DFT results

vdW-DF-cx gives a sheet of LuVS6 in Pm (2 layers) a calculated VBM–CBM gap of 0.0 eV.

DFT-PBEsol predicts that rock salt OZn in Fm-3m, cubic has a calculated VBM–CBM gap of 0.8 eV. Experiment gives OZn (hexagonal, P63mc) a band gap of 3.3 eV.

HSE06@PBE predicts that AgTlTe in Pnma has a calculated VBM–CBM gap of 1.1 eV.

DFT-PBEsol predicts that cubic F2Sr in Fm-3m, cubic has a calculated VBM–CBM gap of 6.6 eV.

HSE06@PBE predicts that a 2D sheet of β-GaSe (2 layers) has a calculated VBM–CBM gap of 2.2 eV. When GaSe (P63/mmc) is measured, the band gap is 3.0 eV (film, doped, 2 layers, 77 K, scanning tunnelling spectroscopy).

HSE06@PBE gives beta-Ge3N4 in P63/m a calculated VBM–CBM gap of 3.3 eV.

hybrid DFT (HSE06) predicts that a 2D sheet of ordered Bi2Se1.5Te1.5 in P2/m, monoclinic (2 layers) has a calculated VBM–CBM gap of 0.9 eV.

DFT-PBEsol gives a (11-20) surface slab of B2Lu (about 10 Å thick) a calculated VBM–CBM gap of 0.0 eV.

BLYP predicts that the (11-20) surface of ordered CrAs0.5Sb0.5 in P-6m2, hexagonal (3.8 Å film) has a calculated VBM–CBM gap of 0.0 eV.

LDA (VWN) gives a sheet of HfSnS4 in C2/m (1 layer) (remark: doubtful: the gap is so narrow that the bands may be crossed or inverted) a calculated VBM–CBM gap of 0.1 eV.

DFT (r2SCAN) gives the (11-20) surface of AlCu2InO4 in P-3m1, trigonal (7.8 Å film) a calculated VBM–CBM gap of 0.5 eV.

DFT (LDA) gives a 2D sheet of ordered Cd0.5Zn0.5Cl2 in C2/m, monoclinic (2 layers) a calculated VBM–CBM gap of 3.6 eV.